Calculated properties

r²SCAN+rVV10 gives trigonal Cs3CeCu2Br9 (P-3m1) a volume of 31.8 Å³ per atom.
r2SCAN gives VFe2Pd8 (C2/m) a volume of 14.5 Å³ per atom.
r²SCAN+rVV10 predicts that orthorhombic AgMgSnSe4 (Imma) has a volume of 23.8 Å³ per atom.
r2SCAN predicts that PaTi2O6 (P-31m) has a volume of 12.0 Å³ per atom.
r2SCAN predicts that tetragonal CoRuAl2 (P4/mmm) has a volume of 12.4 Å³ per atom.
r²SCAN+U gives monoclinic Ni3V(PO4)4 (Pm) a volume of 11.0 Å³ per atom.
r2SCAN gives tetragonal HfNi6Sn (P4/mmm) a volume of 12.6 Å³ per atom.
r²SCAN+rVV10 predicts that CdSeCl (P2/m) has a volume of 27.1 Å³ per atom.
r2SCAN gives tetragonal Ca2BiF2 (I4/mmm) a volume of 20.3 Å³ per atom.
r2SCAN gives C14 Laves phase TaV2 a volume of 14.9 Å³ per atom. When TaV2 (Fd-3m) is measured, the volume is 15.29 Å³/atom (diffraction).
r2SCAN gives Hf2NiCu3Al2 (P3m1) a volume of 14.8 Å³ per atom.
r2SCAN gives monoclinic CuAuF6 (P21/c) a volume of 13.5 Å³ per atom.
r2SCAN predicts that orthorhombic Na3OsN3 (Cmcm) has a volume of 15.9 Å³ per atom.
r²SCAN+rVV10 gives AgGaTe2 (R3m) a volume of 30.7 Å³ per atom. When AgGaTe2 (I-42d) is measured, the volume is 29.51 Å³/atom (diffraction).
r2SCAN gives hexagonal SrLuSi4N7 (P63mc) a volume of 11.6 Å³ per atom.
r2SCAN gives tetragonal Cu4Au5Al (P4/mmm) a volume of 14.8 Å³ per atom.
r2SCAN gives hexagonal Sr2ZnGe3 (P63/mmc) a volume of 24.8 Å³ per atom.
r2SCAN gives hexagonal RbAmO2 (P63/mmc) a volume of 18.4 Å³ per atom.
r2SCAN predicts that orthorhombic Sm4GaSbS9 (Aea2) has a volume of 23.0 Å³ per atom. Experiment gives it a volume of 22.52 Å³/atom (293 K, diffraction).
r2SCAN predicts that tetragonal La2YNi2 (P4/mbm) has a volume of 24.0 Å³ per atom.
r2SCAN predicts that orthorhombic ZnRhSnS4 (Imma) has a volume of 19.6 Å³ per atom.
r²SCAN+rVV10 gives hexagonal CeYH2Cl4 (P-6m2) a volume of 20.7 Å³ per atom.
r²SCAN+rVV10 gives monoclinic C6H4AgNO2 (P21/c) a volume of 9.8 Å³ per atom. Measurements on C6H4AgNO2 (P21/c) find a volume of 10.17 Å³/atom (110 K, diffraction).
r²SCAN+rVV10 gives triclinic C13H8Cl4N2 (P-1) a volume of 12.6 Å³ per atom.
r²SCAN+U+rVV10 predicts that monoclinic cobalt tetrachloroaluminate (C2/c) has a volume of 24.7 Å³ per atom.
r2SCAN predicts that trigonal La3ScAl8 (P3m1) has a volume of 21.4 Å³ per atom.
r²SCAN+rVV10 gives monoclinic K2PbBr6 (P21/c) a volume of 32.9 Å³ per atom.
r2SCAN predicts that orthorhombic TaW4Mo3 (Pmmm) has a volume of 16.0 Å³ per atom.
r²SCAN+U predicts that hexagonal Rb5Pu3O12 (P-62m) has a volume of 18.9 Å³ per atom.
r2SCAN gives tetragonal Mo4Cr (I4/m) a volume of 15.0 Å³ per atom.
r2SCAN gives cubic TiCrMnIr (F-43m) a volume of 14.3 Å³ per atom.
r2SCAN gives tetragonal Au5Zn4Al (P4/mmm) a volume of 15.7 Å³ per atom.